{"compound": "tetragonal SiS2", "system": "Cl_{S} center", "method": "the study of a defect (r2SCAN, against HSE06's band edges)", "defect formation energy at mid-gap under the most favorable growth conditions [eV]": 1.32}
{"compound": "Fe5Pt4 intermetallic", "space_group": "No. 139", "method": "DFT (r2SCAN)", "incompressibility [GPa]": 208}
{"compound": "RhZn16Sn15As24N8", "space_group": "P1", "method": "DFT (r2SCAN)", "maximum local magnetic moment [Bohr magnetons]": 0.24, "magnetization [T]": 0.00, "magnitude of the spin polarisation P at the Fermi energy [%]": 0.00, "energy gain of the FM state over the most stable alternative spin configuration [meV per magnetic atom]": -8}
{"compound": "ordered MoAs1.5P0.5", "space_group": "No. 8", "method": "DFT (r2SCAN)", "enthalpy of formation [eV/atom]": -0.33}
{"compound": "stannite HgCu2SiTe4", "space_group": "No. 121", "system": "(101)-oriented surface", "method": "r2SCAN+rVV10", "surface energy σ [J/m²]": 0.49}
{"compound": "rock-salt ZrC", "space_group": "Fm-3m", "method": "DFT-PBEsol", "magnetic moment [Bohr magnetons per atom]": 0.00}
{"compound": "Co9Ge4B2", "space_group": "No. 121", "system": "H_{i} center", "method": "DFT (r2SCAN)", "binding energy of an extra hydrogen atom to the host lattice [eV]": -0.10, "relaxation volume Ω_rel of an interstitial hydrogen atom [Å3]": 2.8, "change in the cell's net magnetic moment due to a single hydrogen interstitial [Bohr magnetons]": 0.20, "net moment loss −ΔM on addition of one H atom [Bohr magnetons]": -0.20}
{"compound": "nickel silicide (NiSi64)", "space_group": "No. 166", "system": "Ru_{Si} center", "method": "the study of a defect (r2SCAN, against HSE06's band edges)", "defect formation energy at mid-gap under the most favorable growth conditions [eV]": 2.33}
{"compound": "MAX-phase AlTi2N", "system": "face: (0 0 1)", "method": "r2SCAN+rVV10", "surface energy of the most stable (001) termination [J/m²]": 2.13, "work function of the most stable (001) termination [eV]": 4.05}
{"compound": "2H-MoS2", "space_group": "No. 194", "experiment": "volume 17.73 Å³/atom (diffraction)", "method": "r2SCAN+D4", "mean atomic volume [Å^3/atom]": 18.2}
{"compound": "ZrTiO4", "space_group": "P2/c", "system": "no spin", "method": "r2SCAN+rVV10", "mean atomic volume [Å^3/atom]": 10.5}
{"compound": "Ruddlesden-Popper ZrBa2O4", "method": "r2SCAN+rVV10", "calculated density [g/cm3]": 6.07, "E_compound − E_competing phases [meV per atom]": -8, "cohesive energy per atom [eV/atom]": 6.55}
{"compound": "indium aluminum selenide (InAlSe3)", "space_group": "No. 169", "method": "DD-RSH-CAM with spin-orbit coupling", "calculated energy by which the lowest direct gap exceeds the band gap with the DD-RSH-CAM functional [eV]": 0.06}
{"compound": "YCoB5O10", "space_group": "P21/c", "method": "r2SCAN+U", "remark": "the magnetic order is undecided", "maximum local magnetic moment [Bohr magnetons]": 2.62, "magnetization [T]": 0.23, "energy gain of the FM state over the most stable alternative spin configuration [meV per magnetic atom]": 0.0}
{"compound": "bismuth molybdenum oxide (Bi6MoO12)", "space_group": "No. 148", "method": "an optimally tuned hybrid with spin-orbit coupling", "calculated energy band gap [eV]": 2.78}
{"compound": "Y3Ag3Ga8", "space_group": "Immm", "system": "(001) surface", "method": "DFT (r2SCAN)", "vacuum work function [eV]": 3.84}
{"compound": "Sr4Te3", "space_group": "R-3m", "method": "vdW-DF3-opt2", "E_exf per unit area [meV/Å^2]": 61.3}
{"compound": "potassium silver niobium selenide (KAg2NbSe4)", "space_group": "No. 40", "method": "r2SCAN+rVV10", "enthalpy of formation [eV/atom]": -0.74}
{"compound": "Ti4ON4", "space_group": "I4/m", "method": "r2SCAN+rVV10", "mean atomic volume [Å^3/atom]": 10.0}
{"compound": "Pt3Ge2", "space_group": "Cmcm", "system": "(110) surface", "method": "BEEF-vdW, on RPBE's structures", "adsorption energy ΔE_O calculated with the BEEF-vdW functional [eV]": 0.54, "CO adsorption energy (BEEF-vdW) [eV]": -0.75, "difference in adsorption energies (O minus CO) at the BEEF-vdW level [eV]": 1.28}
{"compound": "SnC2O4", "space_group": "No. 15", "method": "DFT (r2SCAN)", "r2SCAN high-frequency relative permittivity": 3.38}
{"compound": "Mg6ZnMnO8", "space_group": "P4/mmm", "method": "HSE06 (on a learned potential's structures, which DFT didn't relax again where its forces were small, with any size correction from that potential's own relaxations, and in HSE06's lattice)", "remark": "here with no correction for the supercell's size", "lowest barrier to long-range interstitial Cu migration with the HSE06 hybrid functional [eV]": 0.575}
{"compound": "thulium sulfide (Tm2S3)", "space_group": "No. 11", "system": "Cd_{Tm} center", "method": "r2SCAN, against HSE06's band edges", "remark": "4f levels left out", "acceptor ionisation energy (EA − EV) [eV]": 0.25, "min(ET − EV, EC − ET) for the deepest defect level [eV]": 0.25}
{"compound": "cobalt aluminum silicide (Co3Al3Si4)", "space_group": "No. 229", "system": "(110)-oriented surface, NM calculation", "method": "DFT (r2SCAN)", "surface energy σ [J/m²]": 1.77}